{"formula": "ordered LaP0.5As0.5", "sg": "P4/mmm", "xc": "BEEF-vdW", "calculated band gap E_g [eV]": 0.00}
{"formula": "Fe", "sg": "R-3m", "xc": "r2SCAN meta-GGA", "calculated band gap E_g [eV]": 0.00, "lab value": "Fe (phase not stated): band gap = 0 eV (a metal, no gap)"}
{"formula": "Cu3Pd5", "sg": "P4/mmm", "case": "on the lattice of Au5Cu3", "xc": "r2SCAN+SOC", "calculated band gap E_g [eV]": 0.00}
{"formula": "CrLiCs2F6", "sg": "P-3m1", "xc": "HSE06 hybrid DFT", "calculated band gap E_g [eV]": 5.58}
{"formula": "AgLiB2S4", "sg": "I-4", "case": "+3.38% shear strain between [110] and [001]", "xc": "TPSSh", "calculated band gap E_g [eV]": 2.77}
{"formula": "C24H10F24N10Co2", "sg": "P-1", "xc": "DD-r2SCANH", "calculated band gap E_g [eV]": 6.43}
{"formula": "CuLi2PS4", "sg": "I-42m", "xc": "PBEsol0", "calculated band gap E_g [eV]": 3.60}
{"formula": "Mo5Ti3", "sg": "P4/mmm", "xc": "optB88-vdW", "calculated band gap E_g [eV]": 0.00}
{"formula": "SnInLa4Ge4", "sg": "P4/m", "xc": "WC", "calculated band gap E_g [eV]": 0.00}
{"formula": "Zn3SeTe2", "sg": "C222", "case": "-0.75% biaxial strain in the (001) plane", "xc": "HSE06 hybrid DFT", "calculated band gap E_g [eV]": 1.24}
{"formula": "CuAgCs2Br6", "sg": "I4/mmm", "case": "+3% biaxial strain in the (001) plane, other dimensions held", "xc": "HSE06 hybrid DFT", "remark": "doubtful", "calculated band gap E_g [eV]": 0.58}
{"formula": "CdSbO2F", "sg": "P21/m", "case": "-2% uniaxial strain along [010]", "xc": "HSE06+D3", "calculated band gap E_g [eV]": 3.11}
{"formula": "Pt2Ta3ZrGe4", "sg": "Cm", "xc": "HSE06 hybrid DFT", "calculated band gap E_g [eV]": 0.00}
{"formula": "Ga2ZnCuAu4", "sg": "P4/mmm", "xc": "rMS-RPBEl", "calculated band gap E_g [eV]": 0.00}
{"formula": "C10H14MgN4O8", "sg": "P-1", "case": "+1.5% biaxial strain in the (001) plane", "xc": "optB88-vdW", "calculated band gap E_g [eV]": 3.18}
{"formula": "PbSnO3", "sg": "R-3", "case": "at 10 GPa", "xc": "r2SCAN meta-GGA", "calculated band gap E_g [eV]": 2.70, "lab value": "PbSnO3 (Fd-3m) at ambient pressure: band gap = 2.8 eV (powder, UV-vis diffuse reflectance)"}
{"formula": "TaWCo3Cu", "sg": "R3m", "xc": "WC", "calculated band gap E_g [eV]": 0.00}
{"formula": "NiZn2O3", "sg": "P-3m1", "xc": "TASK", "calculated band gap E_g [eV]": 2.17}
{"formula": "SnWS4", "sg": "Pmmn", "xc": "HSE06+D3(BJ)", "calculated band gap E_g [eV]": 0.00}
{"formula": "CdIr2Nd", "sg": "Pmma", "xc": "HSE12s", "remark": "4f levels left out", "calculated band gap E_g [eV]": 0.00}
{"formula": "SrCaAg2O4", "sg": "P-1", "xc": "HSE06 hybrid DFT", "calculated band gap E_g [eV]": 1.54}
{"formula": "Sn2ZrS6", "sg": "P-31m", "case": "P-31m order with 67% unlike pairs", "xc": "r2SCAN50", "calculated band gap E_g [eV]": 4.16}
{"formula": "Cd3Pb2SeTe4", "sg": "Cm", "xc": "HSE06 hybrid DFT", "calculated band gap E_g [eV]": 1.76}
{"formula": "Mo2TiSi3Ge3", "sg": "C2", "case": "-1.2% uniaxial strain along [010]", "xc": "DFT (PBEsol)", "calculated band gap E_g [eV]": 0.00}
{"formula": "Ga3Al4As6Sb", "sg": "Imm2", "xc": "HSE06 hybrid DFT", "calculated band gap E_g [eV]": 1.56}
{"formula": "Al3Co2Nb3", "sg": "P-62m", "xc": "HSE06 hybrid DFT", "calculated band gap E_g [eV]": 0.00}
{"formula": "ordered TlGaS1.5Se0.5", "sg": "R3m", "xc": "SCAN+rVV10", "calculated band gap E_g [eV]": 0.35}
{"formula": "ordered Hf0.25Zr0.5Ti0.25Te2", "sg": "P2/m", "case": "at 2 GPa", "xc": "TM", "calculated band gap E_g [eV]": 0.00}
{"formula": "AlAg3S4", "sg": "Pmm2", "xc": "HSE06 hybrid DFT", "calculated band gap E_g [eV]": 0.00}
{"formula": "Al6AsP5", "sg": "Cm", "xc": "SCAN", "calculated band gap E_g [eV]": 1.86}
{"formula": "Sn3Sr4O10", "sg": "I4/mmm", "case": "+1.6% biaxial strain in the (100) plane", "xc": "HSE06 hybrid DFT", "calculated band gap E_g [eV]": 3.28}
{"formula": "BiIn4Au2", "sg": "I4mm", "xc": "OFR2", "calculated band gap E_g [eV]": 0.00}